Simulation summary

At the MACE-MPA-0 (machine-learned potential) level, V<sub>3</sub>C<sub>2</sub> (#62) shows a formation energy per atom of -0.46 eV atom⁻¹. According to SevenNet-0 (machine-learned potential), ScAlO<sub>3</sub> (scandium aluminate) (#161) (remark: without LO-TO splitting) has a highest Γ-point phonon frequency of 693 1/cm. At the rVV10 level, RbKAl<sub>2</sub>Cl<sub>8</sub> (#65) shows a directional harmonic mean hole mass ⟨1/m<sub>h</sub>*⟩⁻¹ of 3.131 mₑ. At the DFT-LDA level, a nanosheet of WMoReS<sub>6</sub> shows an electronic density of states near the Fermi level (within about 0.2 eV) of 0.495 states/eV per atom. Measurements on GeSSe (α) find a density of 4 g/cm³. At the PBE+D3(BJ) level, GeSSe (P3m1) shows a lattice parameter a of 3.505 angstrom, a lattice parameter c of 5.853 angstrom, a density of 4.897 g/cm³ and a nearest-neighbor distance averaged over all atoms of 2.480 angstrom. According to PET-MAD-S 1.6+D3(BJ) (machine-learned potential), Cs2PbSnICl5 (Pmmm) has a cell volume per atom of 37.5 Å3/atom. In experiments on AlAs (F-43m), the volume is 22.67 Å³/atom (diffraction). According to DFT (PBEsol), wurtzite aluminum arsenide (#186) (remark: doubtful) has a cell volume per atom of 22.9 Å3/atom. At the revPBE level, RuNbO4 (Cmmm) (+2.4% biaxial strain in the (100) plane) shows an electronic density of states near the Fermi level (within about 0.2 eV) of 0.618 states/eV per atom, a spin polarization around the Fermi energy of -7.83 % and a maximum local spin moment of 0.115 μ_B. According to revPBE, AuAlTeSe (#129) (ε<sub>biax</sub> = -1.5% in the (001) plane) has an electronic density of states near the Fermi level (within about 0.2 eV) of 0.219 states/eV per atom. According to DFT (PBEsol), a sheet of ScTeI (remark: doubtful) has an EA of 4.53 eV. At the DFT (PBE) level, Co<sub>2</sub>GaAl (#123) (+2% equibiaxial strain in (110), other strain components zero) shows a nearest-neighbor distance averaged over all atoms of 2.504 angstrom, a minimum first-shell coordination distance d<sub>min</sub> of Co of 2.502 angstrom and a distance from Co to its farthest first-shell neighbor of 2.542 angstrom. In the lab, unstrained BaTiO3 (P4mm) shows a smallest direct gap of 3.05 eV (298 K, optical absorption). According to GW (G0W0 from PBE), tetragonal barium titanate (#99) ([100] axis strained uniaxially by +1%) has a calculated minimum direct band gap of 3.756 eV. According to MS2, Cs<sub>2</sub>Sn<sub>2</sub>Cl<sub>3</sub>Br<sub>3</sub> (#25) (ε<sub>biax</sub> = +2.4% in the (001) plane) has a directional harmonic mean hole mass ⟨1/m<sub>h</sub>*⟩⁻¹ of 0.171 mₑ. At the DFT-LDA level, MgSnSSe (#160) shows a cell volume per atom of 22.1 Å3/atom. At the DFT (PBE) level, InGa2N3 (R3) (+2.4% biaxial strain in the (0001) plane, other dimensions held) shows a calculated minimum direct band gap of 0.523 eV. According to RPBE, PdAg<sub>2</sub>Sn (#225) has a formation energy per atom of -0.07 eV atom⁻¹.